Computed values

[DFT-PBE] ZrTiN [Cmmm]: volume = 14.3 A^3/atom
[MACE-MPA-0 (machine-learned potential)] Cd2MgZnSn4O12 [R3]: elastic constant C44 = 28.67 GPa, highest Γ-point phonon frequency of the simulation cell = 599.4 1/cm, Poisson's ratio (Voigt–Reuss–Hill average) = 0.346, longitudinal wave speed c_L in a polycrystal = 5.486 km s⁻¹, shear sound speed (polycrystalline) = 2.663 km s⁻¹, Debye temperature Θ_D from the average sound velocity = 383.1 K
[DFT-r2SCAN] NiSi2 [Fm-3m], (110) surface, 3.8 Å film (remark: doubtful): density of states N(E) averaged over approximately E_F ± 0.2 eV = 0.248 states/eV per atom
[DFT-PBE] Y4CdAs4S [R3m], (11-20) surface, 4.5 Å film: valence band maximum below the vacuum level = 4.87 eV
[PBE+D3(BJ)] Ga₄Se₃S [P3m1], neutral Ga monovacancy (site 3 of 4), 32 atoms per supercell: average nearest-neighbor outward relaxation at the defect site = -0.603 Å, maximum atomic displacement in the host lattice = 1.171 Å
[DFT-PBE] CsRb [P4/mmm], (1 0 0) face, slab thickness = 17.4 Å: work function = 2.03 eV
[DFT-PBEsol] Li₂NbOsO₆ [R3̄], substitutional Sb on the Nb site, 1 in every 4 substituted (remark: doubtful): net μ_spin per cell = 6.883 μ_B, maximum atom-resolved spin moment = 1.391 μ_B
[DFT (LDA)] LiZn₃ [P6₃/mmc], (0001) face, slab thickness = 8.7 Å: calculated energy band gap = 0.00 eV
[DFT-PBEsol] RuAl₂ [P4/mmm]: a-axis length = 4.181 Å, unit-cell edge length c = 2.839 Å
[GFN1-xTB (tight binding)] zinc-blende GaN [F4̄3m]: Voigt–Reuss–Hill shear modulus = 54.44 GPa, polycrystalline Young's modulus (Hill) = 137.7 GPa, elastic constant C11 = 147.7 GPa, elastic constant C12 = 72.44 GPa, elastic constant C44 = 69.76 GPa, Poisson's ratio (Voigt–Reuss–Hill average) = 0.265 [experiment: C11 = 285 GPa (4.7 K, picosecond acoustics); GaN (F-43m): Young's modulus = 293 GPa (film, Berkovich nanoindentation), C12 = 149 GPa (film, 515 nm, 295 K, surface Brillouin scattering), C44 = 157.7 GPa (film, 515 nm, 295 K, surface Brillouin scattering); GaN (P63mc): shear modulus = 118 GPa, Poisson's ratio = 0.183 (298 K)]
[DFT-PBEsol] CoRuAl₂ [P4/mmm]: volume = 12.3 A^3/atom
[revPBE] TiSi [Cmmm]: density of states N(E) averaged over approximately E_F ± 0.4 eV = 0.606 states/eV per atom
[DFT (LDA)] Hf₄AgCu [C2/m], (1 0 0) face, slab thickness = 11.3 Å (remark: doubtful: it includes the strain energy of another functional's geometry): surface energy = 3.18 J m-2
[DFT-PBEsol] Mg₃ZnF₈ [Immm], neutral F monovacancy (site 1 of 3), 36 atoms per supercell, pure elements as reference: energy of formation = 6.78 eV
[DFT-PBEsol] LiCrS₂ [C2/m], neutral Cr monovacancy, 32 atoms per supercell: average nearest-neighbor outward relaxation at the defect site = 0.026 Å, maximum atomic displacement in the host lattice = 0.194 Å
[DFT-PBE] Li₅CuO₂S [P4/mmm], substitutional As on the S site, 1 in every 4 substituted (remark: doubtful): net μ_spin per cell = 0.333 μ_B, maximum atom-resolved spin moment = 0.103 μ_B